DFT results

DFT (r2SCAN) run on hexagonal delafossite YCuO2, uniaxial strain ∥ [0001]: +1.6% finished: mean ε_trans = -0.557 %
DFT (LDA) run on Ge3 Se4 Sn1 (space group P3m1, No. 156) finished: mean atomic volume = 24.7 Å³/atom
hybrid DFT (HSE06) run on As2 Ni1 Pd1 Zn2 (space group P-4m2, No. 115), uniaxial strain ∥ [100]: +1.5% finished: average DOS within approximately ±0.2 eV of the Fermi level = 0.216 states/eV per atom, ΔE vs. the undeformed cell = 0.902 meV/atom, applied uniaxial stress (σ > 0 for tension) = 1.315 GPa
DFT (r2SCAN) run on beta-tellurium trioxide, uniaxial strain ∥ [0001]: +1.6% (remark: doubtful: two programs disagree under PBEsol) finished: calculated bandgap energy = 1.83 eV [experimental value: unstrained TeO3 (VF3-type rhombohedral (phase I, beta-TeO3), R-3c): band gap = 3.25 eV (powder)]
Tersoff (force field) run on Ge1 Si3 (space group I-42d, No. 122) finished: lowest Γ-point phonon frequency excluding acoustic modes (imaginary reported as negative) = 188.1 cm^-1
MACE-MPA-0 (machine-learned potential) run on O4 Sc1 W1 (space group Cmmm, No. 65) (remark: doubtful: it relaxed to a cell whose proportions differ from the given one's by over 8%; without LO-TO splitting) finished: top zone-centre optical mode = 732 cm^-1
DFT-PBEsol run on Ga2 S1 Si1 (space group I-42d, No. 122) finished: bulk modulus B = 67 GPa
PET-MAD-S 1.6 (machine-learned potential) run on ScNbS4 (space group P2/c) finished: bulk modulus B = 81 GPa
MACE-MPA-0 (machine-learned potential) run on C2 N3 Nb4 Ta1 (space group P-6m2, No. 187) finished: lowest Γ-point phonon frequency excluding acoustic modes (imaginary reported as negative) = 65.27 cm^-1
PET-MAD-S 1.6 (machine-learned potential) run on As1 Mg2 Rb2 Sb1 (space group P4mm, No. 99) (remark: doubtful) finished: mean phonon thermal conductivity κ_ph at a temperature of 300 K = 2.495 W/m·K, in-plane (⊥ c) lattice thermal conductivity at 300 K = 3.224 W/m·K, κ_L along the c axis at 300 K = 1.037 W/m·K, isotropic average of the lattice thermal conductivity tensor at 300 K in the absence of isotopic disorder = 2.529 W/m·K
PET-OMat-S (machine-learned potential) run on L12 FePt3 (space group Pm-3m), +1.6% biaxial strain in the (001) plane (remark: not the ground state; without LO-TO splitting) finished: top zone-centre optical mode = 178 cm^-1
PET-OMat-S (machine-learned potential) run on Ir1 Rh1 Y2 (space group Fm-3m, No. 225) finished: E_f = -0.85 eV/atom
SCAN+rVV10 run on I1 K1 O6 Pt1 (space group P312, No. 149), -0.75% (11-20) biaxial strain finished: mean atomic volume = 15.1 Å³/atom
DFT (LDA) run on In1 Mg6 Sn1 (space group P4/mmm, No. 123) finished: E_f = -0.10 eV/atom
DFT (r2SCAN) run on Ag4 As3 Ba2 Ca2 P1 (space group Cm, No. 8) finished: hole effective mass m_h* harmonically averaged over directions = 0.075 m_0, Γ-point frequency of the computational cell's topmost phonon branch = 254.7 cm^-1, ΔE_mix vs. P-3m1 BaCaAg2As2 and P-3m1 BaCaAg2P2 = 2.001 meV/atom
r²SCAN+SOC run on Al1 Cu1 Mo3 Nb3 (space group R3, No. 146) finished: average DOS within approximately ±0.2 eV of the Fermi level = 1.021 states/eV per atom
SevenNet-0 (machine-learned potential) run on Cu2 Mg2 Y1 (space group I4/mmm, No. 139), in the unit cell of Mg2YPd2 finished: lowest Γ-point phonon frequency excluding acoustic modes (imaginary reported as negative) = 83.62 cm^-1
HSE06+D3(BJ) run on SbS2 (space group P21), on the lattice of AsS2 finished: calculated bandgap energy = 1.41 eV
PET-OMat-S (machine-learned potential) run on As1 Au1 C2 Mo4 (space group P-6m2, No. 187) finished: bulk modulus B = 192 GPa
DFT (r2SCAN) run on Cd7 S4 Te3 (space group Imm2, No. 44) finished: electron effective mass m* = 0.12 m_0
MACE-MPA-0 (machine-learned potential) run on Mg3NCl2I (space group Pm) finished: E_f = -1.28 eV/atom
DFT (r2SCAN) run on Ag1 Ba2 Cu1 (space group R3m, No. 160), under biaxial strain of -3% in the (11-20) plane, other dimensions fixed (remark: without LO-TO splitting) finished: top zone-centre optical mode = 155 cm^-1
MACE-MPA-0 (machine-learned potential) run on Al2 As2 B1 Sb1 (space group Pm, No. 6) finished: bulk modulus B = 77 GPa
DFT-PBEsol run on CuAsS (space group P-3m1) finished: second-order elastic constant C33 = 172.3 GPa, second-order elastic constant C44 = 26.38 GPa, Poisson's ratio from the Hill-averaged bulk and shear moduli = 0.368, polycrystalline longitudinal elastic wave velocity v_l = 4.752 km/s, polycrystalline transverse sound velocity = 2.173 km/s, Debye temperature from elastic constants = 274.2 K
PET-MAD-S 1.6 (machine-learned potential) run on Re1 S8 Sn2 Ti1 (space group C2/m, No. 12) finished: G_H = 26.14 GPa, Young's modulus (Voigt–Reuss–Hill average) = 65.38 GPa, Poisson's ratio from the Hill-averaged bulk and shear moduli = 0.250, polycrystalline longitudinal elastic wave velocity v_l = 4.146 km/s, polycrystalline transverse sound velocity = 2.392 km/s, Debye temperature from elastic constants = 282.0 K
DFT-PBEsol run on Mo1 Nb1 W4 (space group P3m1, No. 156) finished: lowest Γ-point phonon frequency excluding acoustic modes (imaginary reported as negative) = 153.3 cm^-1, ρ_ab (phonon-limited, 300 K) = 4.184 μΩ-cm, phonon resistivity ρ_ph parallel to c at T = 300 K = 4.268 μΩ-cm, electron-phonon coupling strength λ = 0.231, electronic MFP λ_e (T = 300 K) = 21.08 nm
hybrid DFT (HSE06) run on Cs2 O5 Se2 (space group P1, No. 1) finished: calculated bandgap energy = 5.15 eV
EAM (force field) run on Ag1 Al1 Cu2 (space group I-4m2, No. 119) (remark: without LO-TO splitting) finished: top zone-centre optical mode = 273 cm^-1
DFT (r2SCAN) run on As1 In7 N2 P4 (space group R3m, No. 160), uniaxial strain ∥ [11-20]: -0.75% finished: lowest Γ-point phonon frequency excluding acoustic modes (imaginary reported as negative) = 28.85 cm^-1
PET-MAD-S 1.6 (machine-learned potential) run on lithium gallium telluride (space group R-3m, No. 166) finished: E_f = -0.55 eV/atom
MACE-MPA-0 (machine-learned potential) run on Hf2 O6 Pb1 Sr1 (space group Imm2, No. 44), uniaxial strain ∥ [001]: +1% finished: mean atomic volume = 14.2 Å³/atom
DFT-PBEsol run on Hf3 Mg3 Ni1 Pd5 (space group Cmm2, No. 35), under an applied pressure of 16 GPa finished: lowest Γ-point phonon frequency excluding acoustic modes (imaginary reported as negative) = 87.82 cm^-1